First-principles data

| Compound | Space group | Case | Method | Result | observed |
|---|---|---|---|---|---|
| Au3Al8 | Cmmm | (021) surface | r²SCAN | γ_surf 1.1 J m-2 | - |
| BN | P3m1 | - | r²SCAN+rVV10 | V/N 6 Å3/atom | BN (F-43m): volume 5.91 Å³/atom (diffraction) |
| beta-GaSe | P63/mmc | - | r²SCAN+D4 | heat of formation -0.7 eV atom⁻¹ | GaSe (P-6m2): formation enthalpy -159 kJ/mol (298 K) |
| NaCaMgZrCo3Si3 | P4/nmm | - | r²SCAN | G 37 GPa; elastic modulus (E) 88 GPa | - |
| La3Y2Ge3 | P63/mcm | - | r²SCAN | density ρ 5.95 g/cm³; cohesion energy 4.79 eV atom⁻¹; Fermi-level density of states 0.605 per eV per atom | - |
| NaTaO2 | P63/mmc | - | r²SCAN | G 119 GPa; elastic modulus (E) 291 GPa | - |
| Sc3TiAs4 | Cmmm | - | r²SCAN | K0 100 GPa | - |
| Mg11As4Se5 | I-4m2 | - | r²SCAN | calculated band gap 1.9 eV | - |
| BaMgMo6S8 | P1 | - | r²SCAN+rVV10 | V/N 19 Å3/atom | - |
| IrPt3Si2 (212) | Pmmm | - | r²SCAN | γ_surf 2.0 J m-2 | - |
| AgMg2AlS4 | I-4 | - | r²SCAN | heat of formation -1.3 eV atom⁻¹ | - |
| Ho3Pt2 (2-1-16) | R-3 | - | r²SCAN | γ_surf 1.2 J m-2 | - |
| K2SeS4 | P21212 | - | rev-vdW-DF2 | magnetic moment 0.0 μB per atom | - |
| ordered Mg0.25Hg0.5Zn0.25S | I-42m | - | r²SCAN+rVV10 | density ρ 5.56 g/cm³; energy relative to competing phases 48 meV per atom; cohesion energy 2.90 eV atom⁻¹ | - |
| Fe2Pd7 | Fmmm | - | r²SCAN | magnetic moment 1.0 μB per atom | - |
| ordered MgSn0.25Ge2.75Se6 | P312 | - | r²SCAN+rVV10 | V/N 24 Å3/atom | - |